Computed values

crystal; space group; system; functional; volume [Å³ per atom]; measured
Ru2CuAl; I-4m2, tetragonal; -; AM05; 13.0; -
A15 V3Sn; Pm-3n; -; DFT (r2SCAN); 15.0; volume 15.23 Å³/atom (diffraction)
magnesite (MgCO3); R-3c; +0.5% biaxial strain in the (0001) plane; PBE+D4; 9.7; unstrained MgCO3 (R-3c): volume 9.32 Å³/atom (diffraction)
TiNbMo2; Fm-3m, cubic; -; MACE-MPA-0 (machine-learned potential); 16.6; -
CuNi2Si; Fm-3m; -; DFT (r2SCAN); 10.8; -
diamond cubic Sn; -; biaxially strained by -1% in the (001) plane; DFT (r2SCAN); 35.0; unstrained Sn (Fd-3m): volume 34.19 Å³/atom (diffraction)
fcc Al; -; -; DFT (r2SCAN); 15.9; volume 16.60 Å³/atom (diffraction)
D019 Mg0.75Cd0.25; -; -; PET-OMat-S (machine-learned potential); 21.9; -